Crystal; Symmetry; System; Functional; Volume [Å^3/atom]; experiment
HgS; P6₃mc, hexagonal; -1.5% biaxial strain in the (10-10) plane; DFT (PBEsol); 25.2; unstrained HgS (F-43m): volume 25.05 Å³/atom (diffraction)
Ni₂Mo₂W; C2/m, monoclinic; +1% uniaxial strain along [100]; DFT (PBE); 14.0; -
In₄NAs₂Sb; Pmm2, orthorhombic; -; PET-OMAD-S (machine-learned potential); 25.8; -
SnSi3Ge4; P-4m2; -1.6% uniaxial strain along [001]; GFN1-xTB (tight binding); 24.1; -
SnGeSiS₆; Cc, monoclinic; at 1 GPa; PET-OMat-S (machine-learned potential); 24.6; -
LaAu₃SiAl; P2/m, monoclinic; -4.5% uniaxial strain along [100]; DFT (PBE); 19.8; -
ZrN; P6₃/mmc, hexagonal; -; vdW-DF-C09; 11.9; ZrN (Fm-3m): volume 11.99 Å³/atom (diffraction)
PdMnBO4; Pnma; -; PBE+U; 13.7; -